CuC5N3H4S in P21, at 4 GPa by r2SCAN+D3(BJ) => average volume per atom 9.7 Å³/atom; vs experiment: CuC5N3H4S (P21) at ambient pressure: volume 12.08 Å³/atom (293 K, diffraction)
NaZrS2 in R3m by LDA => average volume per atom 19.0 Å³/atom
CuAu-ordered Ga2AsSb in P-4m2 by r2SCAN => average volume per atom 25.7 Å³/atom
orthorhombic AgCd2AlS4 in Pmn21, +2% biaxial strain in the (001) plane by MACE-MPA-0 (machine-learned potential) => average volume per atom 24.7 Å³/atom
hexagonal CeYCo6B4 in P6/mmm, -3% biaxial strain in the (0001) plane by PBEsol => average volume per atom 10.3 Å³/atom
orthorhombic Fe2PtNi5 in Pmmm, -2.4% biaxial strain in the (100) plane by PBEsol => average volume per atom 11.0 Å³/atom
Al4SbP3 in P-43m by r2SCAN => average volume per atom 22.6 Å³/atom
cubic MgLi2In in Fm-3m by PBEsol => average volume per atom 18.2 Å³/atom
tetragonal Mn2FeNi in P4/mmm by optB88-vdW => average volume per atom 11.7 Å³/atom
trigonal YAlN2 in P3m1 by PBE => average volume per atom 14.4 Å³/atom
orthorhombic Al3As2Sb in Imm2, +0.8% uniaxial strain along [100] by PET-MAD-S 1.6+D3(BJ) (machine-learned potential) => average volume per atom 24.7 Å³/atom
hcp Zn in P63/mmc by rev-vdW-DF2 => average volume per atom 14.6 Å³/atom; vs experiment: volume 15.21 Å³/atom (diffraction)
trigonal YLuO3 in P3m1, +3.6% biaxial strain in the (0001) plane by PBE => average volume per atom 13.6 Å³/atom
trigonal In2NAs in P3m1 by PET-MAD-S 1.6 (machine-learned potential) => average volume per atom 21.3 Å³/atom
rhombohedral ordered InSe0.5S0.5 in R3m, at 4 GPa by PBE+D3(BJ) => average volume per atom 25.0 Å³/atom
rhombohedral Nb5C2Ge2Sn in R3m by PBEsol => average volume per atom 17.4 Å³/atom
trigonal Cu3Al in P-3m1, at 2 GPa by PET-OMat-S (machine-learned potential) => average volume per atom 12.5 Å³/atom
monoclinic EuGaO3 in C2/m, -1.6% uniaxial strain along [100] by PBEsol => average volume per atom 13.7 Å³/atom
tetragonal Sr2TiRuO6 in P4/mmm by PBE => average volume per atom 12.4 Å³/atom
cubic perovskite GeTiO3 by r2SCAN => average volume per atom 11.4 Å³/atom
Cu2NiSn in Fm-3m by r2SCAN => average volume per atom 13.5 Å³/atom; vs experiment: volume 13.26 Å³/atom (diffraction)
cubic niobium nitride by WC => average volume per atom 10.5 Å³/atom; vs experiment: volume 10.52 Å³/atom (diffraction)
tetragonal ordered CdSe0.5Te0.5 in P-4m2, -1.6% biaxial strain in the (001) plane by PET-OMAD-S+D3(BJ) (machine-learned potential) => average volume per atom 29.8 Å³/atom
cubic palladium (Pd) in Fm-3m by LDA => average volume per atom 14.1 Å³/atom; vs experiment: volume 14.75 Å³/atom (diffraction)
wurtzite aluminum antimonide in P63mc, -0.5% biaxial strain in the (11-20) plane by PBE => average volume per atom 30.0 Å³/atom; vs experiment: unstrained AlSb (F-43m): volume 28.86 Å³/atom (diffraction)
trigonal HfTaV4N6 in P3m1, -1.6% biaxial strain in the (10-10) plane by r2SCAN => average volume per atom 9.5 Å³/atom
tetragonal In5Bi3 in I4/mcm, at 1 GPa by PET-OMat-S (machine-learned potential) => average volume per atom 29.2 Å³/atom
HfN in Fm-3m, at 9 GPa by PET-OMat-S (machine-learned potential) => average volume per atom 11.3 Å³/atom; vs experiment: HfN (Fm-3m) at ambient pressure: volume 11.53 Å³/atom (diffraction)
rocksalt nickel hydride by revPBE => average volume per atom 6.5 Å³/atom
alpha-lithium gallate in R-3m, -0.5% uniaxial strain along [0001] by PET-OMat-S (machine-learned potential) => average volume per atom 9.1 Å³/atom; vs experiment: unstrained LiGaO2 (Pna21): volume 10.75 Å³/atom (diffraction)
hexagonal diplatinum silicide (Pt2Si) in P-62m by PBEsol => average volume per atom 14.4 Å³/atom; vs experiment: Pt2Si (I4/mmm): volume 15.49 Å³/atom (diffraction)
Nb2CrFeCo8 in P63mc by PBE => average volume per atom 12.3 Å³/atom